In experiments on WS2 (single layer, P63/mmc), the hole mass is 0.4 m_e (monolayer, film, 110 K, ARPES). 2H-WS2 (+1.5% (0001) biaxial strain) was studied in rVV10, where its hole mass (harmonic mean over directions) equals 0.626 m_e, its energy relative to the unstrained cell equals 6.939 meV/atom and its mean in-plane stress, positive in tension equals 3.891 GPa. tetragonal Ba2BiNbO6 (space group P4/mmm, #123) (pressurized to 10 GPa) was studied in MACE-MPA-0 (machine-learned potential), where its volume equals 15.1 Å³/atom. Within PET-OMat-S (machine-learned potential), Ti2HfMoSi4 (space group Pmm2) (remark: without LO-TO splitting) is found to have a top optical phonon of 387 cm-1. half-Heusler TaFeSb (space group F-43m) was studied in WC, where its hole mass (harmonic mean over directions) equals 0.932 m_e. PbBi2Te4 (space group I-4m2) was studied in PET-MAD-S 1.6 (machine-learned potential), where its lowest optical phonon at the zone centre (negative if imaginary) equals -67.62 cm⁻¹. Within GGA-PBE, monoclinic Er2Fe14Ga3C2 (space group C2/m, #12) is found to have a lattice constant a of 9.719 Å, a lattice constant b of 8.498 Å, a lattice constant c of 6.508 Å and a β of the conventional cell of 99.00 °. A sheet of InSbTe3 (+2% uniaxial strain along a shortest lattice vector, other dimensions held) was studied in GGA-PBEsol, where its calculated smallest direct gap equals 1.045 eV. Within DFT-LDA, hexagonal MoReSe4 (space group P-6m2, #187) (remark: doubtful) is found to have a volume of 19.0 Å³/atom. When ZrS2 (P-3m1) is measured, the band gap is 1.68 eV (n-type). trigonal ZrS2 (space group P-3m1, #164) (-2.25% (0001) biaxial strain) was studied in GW (G₀W₀@PBE), where its calculated band gap equals 1.30 eV. monoclinic LiTl2Bi3Se6 (space group C2/m, #12) was studied in PET-OMat-S (machine-learned potential), where its volume equals 28.9 Å³/atom. monoclinic ordered Cd0.25Zn0.75Te (space group Pm, #6) was studied in PET-OMat-S (machine-learned potential), where its volume equals 31.2 Å³/atom. orthorhombic CuSn4 (space group Ccce, #68) (uniaxial strain ε = -3% along [010]) was studied in CHGNet 0.3.0 (machine-learned potential), where its volume equals 24.6 Å³/atom. rhombohedral ordered Zn0.5Cd0.5CO3 (space group R-3, #148) was studied in GW (G₀W₀@PBE), where its calculated band gap equals 5.46 eV. When LaFeO3 (orthorhombic perovskite, Pnma) is measured, the saturation moment per atom is 0.0088 μB (single crystal, in a saturating field, weak ferromagnetic moment of canted antiferromagnet, bulk). cubic LaFeO3 (space group Pm-3m, #221) was studied in GGA-PBEsol, where its net moment equals 0.59 μB/atom. Experiment gives MoN (P63mc) a volume of 10.01 Å³/atom (diffraction). Within r²SCAN, B1-MoN is found to have a volume of 10.1 Å³/atom. YInGa2O6 (space group P-3m1) was studied in rSCAN (remark: doubtful: it includes the strain energy of another functional's geometry), where its energy of formation equals -2.46 eV/atom. Within r²SCAN, Ge5S2Se3 (space group C2/m) (at 0.5 GPa) is found to have a volume of 20.9 Å³/atom. Within AM05, K2Te (space group Fm-3m) (+2.25% shear strain between [001] and [110]) is found to have a mean electron mass of 0.31 m_e. In experiments on InTe (tetragonal TlSe-type, I4/mcm), the band gap is 0.4 eV (77 K, scanning tunnelling spectroscopy). Within r2SCAN+rVV10, monoclinic InTe (space group C2/m, #12) is found to have a calculated band gap of 0.34 eV. orthorhombic ordered AlSe0.5S0.5 (space group Pmn2_1, #31) (uniaxial strain ε = +1% along [001]) was studied in GGA-PBE (remark: without LO-TO splitting), where its top optical phonon equals 457 cm-1. hexagonal HfNbB4 (space group P6/mmm, #191) was studied in DFT-LDA, where its volume equals 9.2 Å³/atom. Within PBE+D3(BJ), AlB5P6 (space group P-6m2) is found to have a lowest optical phonon at the zone centre (negative if imaginary) of -432.9 cm⁻¹. Within PET-MAD-S 1.6 (machine-learned potential), tetragonal ZrNbN2 (space group P4/mmm, #123) is found to have an elastic constant C44 of 48.15 GPa, a Poisson's ratio (Hill average) of 0.320, a longitudinal speed of sound in a polycrystal of 6.795 km/s, a transverse speed of sound in a polycrystal of 3.496 km/s and an elastic Debye temperature of 516.5 K. cubic Mo2Co (space group Fm-3m, #225) (pressurized to 16 GPa) was studied in AM05, where its density of states within about 0.2 eV of the Fermi level equals 1.156 states/eV per atom. A two-dimensional crystal of ordered AsSbS0.5Te2.5 was studied in HSE06@PBE, where its calculated smallest direct gap equals 0.798 eV. Experiment gives ZrO2 (tetragonal, P42/nmc) at ambient pressure a static permittivity of 26 (ceramic, 298 K, at 100 kHz). ZrO2 (space group P42/nmc) (at 1.5 GPa) was studied in GGA-PBEsol, where its static permittivity equals 45.5. monoclinic In2Ge2O7 was studied in r²SCAN (remark: doubtful: it includes the strain energy of another functional's geometry), where its energy of formation equals -1.84 eV/atom. cubic CuCl2 (space group Fm-3m, #225) was studied in GFN1-xTB (tight binding) (remark: doubtful: the reference from which the result counts may be unsound), where its energy relative to the P21/c structure equals 319.0 meV/atom. Within GGA-PBE, orthorhombic ordered In0.8Ga0.2P0.4As0.6 (space group Imm2, #44) is found to have a longest distance from In to its first shell of neighbours of 2.661 Å. Ta2Nb2AsP3 (space group Cm) (-1.2% biaxial strain in the (010) plane) was studied in GGA-PBEsol, where its lattice constant a equals 11.70 Å, its lattice constant b equals 3.372 Å, its lattice constant c equals 6.629 Å, its density equals 9.477 g/cm³, its mean distance to the nearest neighbour equals 2.512 Å and its shortest distance from Nb to its first shell of neighbours equals 2.500 Å. Within r²SCAN, CuCdInO3 (space group P3m1) (at 10 GPa) is found to have a density of states within about 0.2 eV of the Fermi level of 0.335 states/eV per atom. Within r²SCAN, Zr2Si4C5 (space group R-3m) (remark: doubtful: it includes the strain energy of another functional's geometry) is found to have an energy of formation of -0.26 eV/atom.